DFT results

PBE+D3(BJ) predicts that Sn4S7Se [Pm] has a volume of 23.0 Å³ per atom.
MACE-MPA-0 (machine-learned potential) gives AlGa2PAs2 [P3m1] ((11-20) in-plane biaxial strain of +1.5%, no out-of-plane cell relaxation) an energy relative to the unstrained cell of 5.528 meV/atom and a mean in-plane stress, positive in tension of 2.521 GPa.
GW (G0W0 from PBE) gives YNbO4 [P21] (-2.4% biaxial strain in the (100) plane, other dimensions held) a calculated band gap of 3.73 eV. Experimentally, unstrained YNbO4 (monoclinic fergusonite, C2/c) has a band gap of 4.56 eV (powder, 300 K, diffuse reflectance).
PBE gives BAl3N4 [Pm] a mean distance from the B site to its 4 nearest neighbours of 1.686 Å.
PBE gives SnSi2O6 [C222] a volume of 16.5 Å³ per atom.
PBEsol predicts that WTa2C3 [C2/m] (uniaxial [010] strain of -1.2%) has a volume of 10.6 Å³ per atom.
PBEsol predicts that NiLa2O4 [I4/mmm] has a volume of 13.9 Å³ per atom. When it is measured, the volume is 13.52 Å³/atom (diffraction).
PBE0@PBE gives Zn2SSe [P-4m2] (uniaxial [001] strain of +1.2%) a calculated band gap of 3.22 eV.
LDA gives Al4In3P3As4 [R3m] (uniaxial [0001] strain of -0.8%) a calculated smallest direct gap of 0.798 eV.
r²SCAN gives Si6C4SnGe [P1] ((001) in-plane biaxial strain of +1%, no out-of-plane cell relaxation) a mean distance to the nearest neighbour of 2.015 Å, a shortest distance from Sn to its first shell of neighbours of 2.485 Å and a longest distance from Sn to its first shell of neighbours of 2.536 Å.
PBEsol gives Ni2CoRu [R3m] a net magnetic moment of 0.49 μB per atom.
r2SCAN+rVV10 predicts that PbGe3S4 [Pm] (on the lattice of PbGe3Se4) has a calculated smallest direct gap of 1.530 eV.